We ran r²SCAN0 on Sr₃SiO₅ (I4/mcm) and found that its computed band gap is 6.84 eV.

We ran Boltzmann equation in r²SCAN, with Hf's mass set to 47.9 on HfS₂ (Pnma) (temperature: 300, mass of: Hf, mass: 47.9) and found that its share of the lattice thermal conductivity that is tunnelling between modes at 300 K by the Boltzmann equation in r2SCAN, with one element's mass changed is 15.00 %, its share of the heat-carrying phonons' scattering that is by four-phonon collisions at 300 K by the Boltzmann equation in r2SCAN, with one element's mass changed is 14.0 %, its free path beyond which half of the heat is carried at 300 K by the Boltzmann equation in r2SCAN, with one element's mass changed is 5.4 nm, its lattice thermal conductivity along a at 300 K by the Boltzmann equation in r2SCAN, with one element's mass changed is 4.30 W/(m K), its lattice thermal conductivity along b at 300 K by the Boltzmann equation in r2SCAN, with one element's mass changed is 3.23 W/(m K) and its lattice thermal conductivity along c at 300 K by the Boltzmann equation in r2SCAN, with one element's mass changed is 2.47 W/(m K).

We ran r2SCAN on skutterudite LaPt₄Ge₁₂ and found that its volume is 19.1 Å³ per atom.

When PtS₂ (P-3m1) is calculated with HSE06+D3, the computed least direct gap is 1.42 eV, the computed band gap with spin-orbit coupling is 0.78 eV, the density is 8.42 g/cm³ and the energy above competing phases is -47 meV/atom. Measurements on PtS2 (P-3m1) find a band gap of 0.95 eV (layer-type structure) and a density of 7.83 g/cm³.

When In₂Se (P-3m1) is calculated with HSE06+D3, the energy of formation is -0.33 eV per atom.

We ran r²SCAN+U on CaVO₂ (I4₁/amd) and found that its bulk modulus is 146 GPa.

When K4ReO5 (I4) is calculated with r2SCAN, the net moment is 0.10 μB per atom.

We ran r2SCAN on La₂Zn₅Sn (Cmcm) and found that its energy of formation is -0.52 eV per atom.

We ran r²SCAN+rVV10 on Bi2Te3-type In₂Te₃ (R-3m) and found that its volume is 30.9 Å³ per atom. As measured, In2Te3 (F-43m) has a volume of 35.18 Å³/atom (diffraction).

When Al₂(CN₂)C (P-4m2) is calculated with r2SCAN, the computed band gap is 2.09 eV.

When Ba₂BiInSe₅ (Cmc2₁) is calculated with Boltzmann equation in r²SCAN, the share of the lattice thermal conductivity that is tunnelling between modes at 300 K by the Boltzmann equation in r2SCAN is 13.75 %, the ratio of the lattice thermal conductivity in r2SCAN at 300 K in the best direction to that in the worst is 3.07, the lattice thermal conductivity in r2SCAN at 300 K in the worst direction is 0.59 W/(m K), the mean width of the phonons, as a share of their frequency, in r2SCAN at 300 K is 2.7 % and the mean lattice thermal conductivity at 300 K by the Boltzmann equation in r2SCAN is 1.04 W/(m K).

When the (102) surface of Ra2Si (Pnma) is calculated with r2SCAN, the surface energy is 0.49 J/m².

When Au₂GeO₃ (P2₁2₁2₁) is calculated with G0W0 from r²SCAN (with r²SCAN's spin-orbit coupling added), the computed least direct gap by G0W0 with spin-orbit coupling is 2.71 eV and the computed excess of the least direct gap over the band gap by G0W0 with spin-orbit coupling is 0.32 eV.

We ran r2SCAN on Zr2TiN (Immm) and found that its energy of formation is -1.04 eV per atom.

When the (11-22) surface plane of ordered Hf₀.₇₅Zr₀.₂₅ (P6₃/mmc) is calculated with r2SCAN, the surface energy is 2.15 J/m².

When the (0001) surface plane of In₆WO₁₂ (R-3) is calculated with r²SCAN+rVV10, the surface energy is 0.98 J/m².

We ran HSE06 on TiMoN2 (P63/mmc) and found that its volume is 9.5 Å³ per atom.

When Ba₃Te₂O₉ (P6₃/mmc) is calculated with r2SCAN, the density is 6.27 g/cm³, the energy above competing phases is -13 meV/atom and the cohesive energy is 4.74 eV/atom.

When Nd4OS4Cl2 (Cmc21) is calculated with r²SCAN+rVV10, the energy of formation is -2.73 eV per atom.

When RhGa₂Si₂ (C2/m) is calculated with r2SCAN, the least Grüneisen parameter of a zone-centre line above 50 cm⁻¹ is 1.02, the highest zone-centre line's Grüneisen parameter is 1.96, the highest zone-centre line's slope with pressure is 6.02 cm⁻¹ per GPa, the highest vibration at Γ, without the longitudinal shift is 377 cm⁻¹, the highest Raman-active line's slope with pressure is 6.02 cm⁻¹ per GPa and the bulk modulus under hydrostatic pressure is 123 GPa.

When Ag6SnWS8 (F-43m) is calculated with r2SCAN, the net moment is 0.00 μB per atom.

When monoclinic La₂SiO₅ is calculated with HSE06, the lattice thermal conductivity along a at 300 K by the Boltzmann equation in HSE06 is 2.97 W/(m K), the lattice thermal conductivity along b at 300 K by the Boltzmann equation in HSE06 is 2.54 W/(m K), the lattice thermal conductivity along c at 300 K by the Boltzmann equation in HSE06 is 3.31 W/(m K), the free path beyond which half of the heat is carried at 300 K by the Boltzmann equation in HSE06 is 31.8 nm, the mean lattice thermal conductivity with one isotope of each element at 300 K by the Boltzmann equation in HSE06 is 2.99 W/(m K) and the share of the heat-carrying phonons' scattering that is by four-phonon collisions at 300 K by the Boltzmann equation in HSE06 is 4.5 %.

When the (20-1) surface plane of Sc₅Ge₂ (C2/c) is calculated with r2SCAN, the work function is 3.45 eV.

When Ca₂ZnSe₃ (Cc) is calculated with r²SCAN+rVV10, the volume is 25.7 Å³ per atom.